{"formula": "CuI:Li (N_Li = 10^15 cm⁻³, T_growth = 250 °C, anion share = 0.85)", "xc": "VASP (PBEsol with hybrid band edges)", "log10 of the holes per cm³": 18.97, "log10 of the compensating charge per cm³": 16.98}
{"formula": "Al4AsSb3 on GaSb at +0.9% strain, cation first", "xc": "Our DFT code (r2SCAN)", "remark": "positive if it keeps its carrier in the second material", "valence band offset [eV]": 0.415, "conduction band offset [eV]": 0.258}
{"formula": "KSiN2H", "sg": "Pca21", "xc": "r2SCAN+rVV10", "volume [Å³ per atom]": 12}
{"formula": "ThRhP", "sg": "P6_3/mmc", "xc": "r2SCAN", "density [g/cm³]": 10.28, "energy above competing phases [meV/atom]": -40, "cohesive energy [eV/atom]": 6.37, "states at Fermi level [per eV per atom]": 0.34}
{"formula": "L12 ScAl3", "sg": "Pm-3m", "case": "(110) surface", "xc": "r2SCAN+rVV10", "surface energy [J/m²]": 1.7}
{"formula": "zinc-blende ZnO", "measured": "ZnO (P63mc): saturation moment per atom 0.0045 μB (298 K, defect-induced, 480 nm sputtered oxygen-tuned film; thicker films diamagnetic, SQUID magnetometry)", "xc": "HSE06", "magnetic moment [μB per atom]": 0.0}
{"formula": "RbKSi2H6", "sg": "Pm", "xc": "PBE", "density [g/cm³]": 1.73, "energy above competing phases [meV/atom]": 3, "cohesive energy [eV/atom]": 2.57}
{"formula": "PbCd2F6", "sg": "P-31m", "xc": "r2SCAN+rVV10", "magnetic moment [μB per atom]": 0.0}
{"formula": "Cs2Li2GeO4", "sg": "P-1", "measured": "volume 16.72 Å³/atom (diffraction)", "xc": "r2SCAN", "volume [Å³ per atom]": 17}
{"formula": "ThNF", "sg": "R-3m", "case": "(0001) slab", "xc": "r2SCAN+rVV10", "surface energy [J/m²]": 0.6}
{"formula": "Si_(1−x)Ge_x (x = 28%) doped with 10^20 cm⁻³ Ga and grown at 800 °C", "xc": "Our DFT code (r2SCAN)", "log10 of the holes per cm³": 20.00, "acceptor level [eV]": 0.0310, "supersaturation [eV]": -0.160}
{"formula": "ThAl2Si2", "sg": "P4/mmm", "xc": "r2SCAN", "computed band gap [eV]": 0.0}
{"formula": "PrZrGe", "sg": "I4/mmm", "xc": "r2SCAN+rVV10", "formation energy [eV per atom]": -0.8}
{"formula": "CeCo4B4-type YRh4B4", "xc": "r2SCAN", "density [g/cm³]": 8.64, "energy above competing phases [meV/atom]": 17, "cohesive energy [eV/atom]": 6.27, "states at Fermi level [per eV per atom]": 0.47}
{"formula": "LaPdSi", "sg": "I4_1md", "xc": "PBEsol", "volume [Å³ per atom]": 22}
{"formula": "Si: silicon with 1 B and 3 N added, and 3 Si removed, structure acd7cf", "xc": "r2SCAN", "energy from the start [eV]": -0.73}
{"formula": "NaYS2", "sg": "R-3m", "case": "point defect P_S", "xc": "r2SCAN, against HSE06's band edges", "defect's donor level, below the conduction-band bottom [eV]": 2.66, "defect's acceptor level, above the valence-band top [eV]": 1.30, "defect's deepest level, from the nearer band edge [eV]": 1.30}
{"formula": "BiScO3", "sg": "R-3", "case": "(0001) slab", "xc": "r2SCAN+D4", "ionization energy [eV]": 4.7}
{"formula": "SrPb(OH)4", "sg": "P2", "xc": "HSE06", "computed band gap [eV]": 4.0}
{"formula": "MnGeTe2", "sg": "P4/mmm", "xc": "r2SCAN+rVV10", "computed least direct gap [eV]": 0.07}
{"formula": "KY2AgS4", "sg": "R3m", "case": "element: Ag, temperature: 600, vacancies: 0", "xc": "PET-MAD corrected by r2SCAN, by classical dynamics", "log tracer diffusion coefficient of Ag (or its upper limit) at 600 K in the perfect crystal [log₁₀ of cm²/s]": -4.85, "log10 of Ag's ionic conductivity (or its upper limit) at 600 K in the perfect crystal, in dynamics under a potential corrected by DFT [S/cm]": -0.36}
{"formula": "Mo5B2As", "sg": "I4/mcm", "xc": "r2SCAN+rVV10", "magnetic moment [μB per atom]": 0.0}
{"formula": "InSBr", "sg": "P21/m", "xc": "r2SCAN+rVV10", "formation energy [eV per atom]": -0.9}
{"formula": "MgTeO3", "sg": "R-3", "xc": "HSE06+D3", "computed least direct gap [eV]": 4.98, "density [g/cm³]": 4.69, "energy above competing phases [meV/atom]": 39}